DFT results

Compound	Symmetry	Case	Functional	Remark	Result	experiment
SrMgSn2O6	#146	-	HSE06	-	electron effective mass 0.32 m_e	-
CaGeCl4	#12	-	r²SCAN-L	-	hole mass (harmonic mean over directions) 1.269 m_e	-
chromium dinitride	#187	-	vdW-DF3-opt1	-	elastic constant C33 1199 GPa; elastic constant C44 255.5 GPa; Poisson's ratio (Hill average) 0.207; longitudinal speed of sound in a polycrystal 10.90 km/s; transverse speed of sound in a polycrystal 6.621 km/s; elastic Debye temperature 1100 K	-
TiCo4Al5	#123	-	MACE-MPA-0 (machine-learned potential)	-	shear modulus (Hill average) 101.8 GPa; Young's modulus (Hill average) 256.2 GPa; elastic constant C11 274.9 GPa; elastic constant C12 121.3 GPa; elastic constant C13 133.6 GPa; elastic constant C33 260.8 GPa	-
NiCo5Ge3	P63/mcm	at 6 GPa	PBEsol+DMFT	-	largest lasting moment of a d shell in the paramagnet 0.343 μB; largest instantaneous moment of a d shell 1.444 μB; mass enhancement of the quasiparticles 1.571	-
tetrafluorobenzene	#14	-	r²SCAN+D3(BJ)	doubtful: two programs disagree under rVV10	lattice constant c 6.117 Å	a = 4.472, b = 10.285, c = 6.342 Å (single crystal, 135 K, single-crystal diffraction, on the paper's own axes)
V4Re5	#139	-	PET-OMat-S (machine-learned potential)	-	bulk modulus 275 GPa	-
Zn2Si2P3Sb	#5	-	r²SCAN+D3(BJ)+SOC	-	electron effective mass 0.30 m_e	-
Sc2TeS	#166	on the lattice of Y2TeS	r²SCAN	-	density of states within about 0.2 eV of the Fermi level 0.534 states/eV per atom; mean Fermi velocity 2.349 10⁵ m/s	-
V2WRe2	R-3m	-	PET-OMat-S (machine-learned potential)	-	shear modulus (Hill average) 127.9 GPa; Young's modulus (Hill average) 332.7 GPa; elastic constant C11 440.4 GPa; elastic constant C12 190.3 GPa; elastic constant C13 197.3 GPa; elastic constant C33 445.8 GPa	-
Sc2ZrTaN4	#10	+0.75% uniaxial strain along [001]	LDA	-	density of states within about 0.2 eV of the Fermi level 0.282 states/eV per atom	-
Sr2Ca2SiGe	#74	-	HSE06	-	longest distance from Ge to its first shell of neighbours 3.145 Å	-
Pt3NiZn	Cmcm	no spin	PBEsol	-	volume 13.7 Å³/atom	-
Ba3Mn2O7	Imm2	-	SevenNet-l3i5 (machine-learned potential)	doubtful	bulk modulus 83 GPa	-
Fe3MnSi4	#146	-	r²SCAN	-	magnetic moment 0.64 μB/atom	-
HP1-SiS2	P21/c	-	PBEsol+D3(BJ)	-	calculated smallest direct gap 3.317 eV	-
Nb3B4	Immm	+1.2% uniaxial strain along [100]	r²SCAN	-	longest distance from B to its first shell of neighbours 1.859 Å; mean transverse strain -0.250 %	-
Mg2CuScS4	I-42m	-	r²SCAN	-	bulk modulus 66 GPa	-
TiNbGe2Si2	F222	-	PET-OMat-S (machine-learned potential)	-	bulk modulus 143 GPa	-
CoPtFe6	#187	-	PET-OMat-S (machine-learned potential)	not the ground state	bulk modulus 166 GPa	-
Zr6C2N	P-31m	-	PBEsol	-	lowest optical phonon at the zone centre (negative if imaginary) 158.2 cm⁻¹	-
MnRu3Co	#107	-	PBEsol	not the ground state	formation energy 0.12 eV/atom	-
LiO2Cl	#63	-	LDA	doubtful: it relaxed to a cell whose proportions differ from the given one's by over 8%	lowest optical phonon at the zone centre (negative if imaginary) 76.49 cm⁻¹	-
Sr2Ag2MnO2Se2	I4/mmm	-	r²SCAN	-	elastic constant C13 44.57 GPa; elastic constant C33 91.06 GPa; elastic constant C44 30.98 GPa; largest spin moment on one atom 4.097 μB; Poisson's ratio (Hill average) 0.281; longitudinal speed of sound in a polycrystal 4.343 km/s	-